formula & space group & functional & heat of formation [eV/atom] & measured \\
\hline
KTiO(AsO4) & Pna21 & HSE06+D3 & -2.3 & - \\
CeB4 & P4/mbm & DFT (PBE) & -0.6 & - \\
RbTi2(PO4)3 & R-3c & DFT (PBEsol) & -2.6 & - \\
Ce₃Al & P6₃/mmc & revPBE & -0.2 & formation enthalpy -110 kJ/mol, or -0.28 eV per atom (give or take 0.02, at 300 K, by direct isoperibol calorimetry) \\
α-tellurium(IV) oxide & P4₁2₁2 & r2SCAN+rVV10 & -1.1 & formation enthalpy -77.1 kcal/mol (298 K) \\
OsAl₂ & I4/mmm & DFT (PBEsol) & -0.5 & - \\
K2SiO3 & P21/c & revTPSS & -2.4 & K2SiO3 (phase not stated): formation enthalpy -372.5 kcal/mol (298 K) \\
samarium orthochromite & Pnma & optB88-vdW & -3.1 & - \\
hexagonal lanthanum tribromide & - & r2SCAN meta-GGA & -2.3 & formation enthalpy -907.2 kJ/mol \\
AgAuTe₄ & P2/c & DFT (PBEsol) & -0.1 & - \\
Cs2MgSn3Se8 & P212121 & DFT (PBE) & -0.8 & - \\
defect chalcopyrite mercury gallium sulfide & I4̄ & rev-vdW-DF2 & -0.6 & - \\
orthorhombic Ag₈SnSe₆ & - & DFT (PBEsol) & -0.1 & formation enthalpy -320.4 kJ/mol (298 K, EMF) \\
In4(P2S6)3 & P21/c & optB88-vdW & -0.4 & - \\
Co₂MnSn & Fm3̄m & r2SCANh & -0.1 & formation enthalpy -0.1617 eV/atom (powder, 298 K, high-temperature direct synthesis calorimetry) \\
Sc5Pb3 & P63/mcm & optB88-vdW & -0.5 & formation enthalpy -490 kJ/mol, or -0.635 eV per atom (give or take 0.03, by direct synthesis calorimetry) \\
M-type hexaferrite BaM & - & LAK & -1.9 & - \\
B27 titanium monosilicide & - & HSE06 hybrid DFT & -0.8 & formation enthalpy -159 kJ/mol \\
strontium dihydroxide & Pnma & r2SCAN+D3 & -2.0 & formation enthalpy -968.9 kJ/mol (298 K) \\
beta-brass (CuZn) & - & optB86b-vdW & -0.1 & formation enthalpy -24.1 kJ/mol (ordered) \\
skutterudite PrRu₄P₁₂ & - & r2SCAN+D3 & -0.8 & - \\
rock-salt TiN & Fm-3m & r2SCAN meta-GGA & -2.0 & formation enthalpy -338 kJ/mol (cubic, 298 K) \\
ZrPt & Cmcm & PET-MAD (a learned potential that was trained on r2SCAN), at its own relaxed structure and not DFT's & -1.2 & formation enthalpy -190 kJ/mol \\
wittichenite (BiCu₃S₃) & - & B3LYP & -0.4 & formation enthalpy -210 kJ/mol, or -0.311 eV per atom (at 298 K, by electromotive force measurements) \\
PrAs & Fm-3m & rev-vdW-DF2 & -1.5 & formation enthalpy -73.4 kcal/mol, or -1.59 eV/atom (NaCl structure) \\
Ba₆SbB₃S₁₂ & P2₁/c & r2SCAN+D3 & -1.7 & - \\
AlB2-type lutetium diboride & - & DFT (PBEsol) & -0.8 & - \\
β-carborundum & - & SCAN & -0.3 & formation enthalpy -65.3 kJ/mol (cubic, beta, 298.15 K) \\
chalcopyrite-type zinc germanium diphosphide & - & LAK & -0.3 & formation enthalpy -96.7 kJ/mol \\
rock-salt CaO & Fm-3m & rev-vdW-DF2 & -3.2 & formation enthalpy -634.9 kJ/mol (cubic, 298 K) \\
lanthanum orthoferrite (LaFeO₃) & - & vdW-DF3-opt2 & -2.6 & formation enthalpy -1374 kJ/mol (298 K) \\
caesium hydroxide & Cmc2₁ & r2SCAN meta-GGA & -1.4 & CsOH (Cmcm): formation enthalpy -100.2 kcal/mol (298 K) \\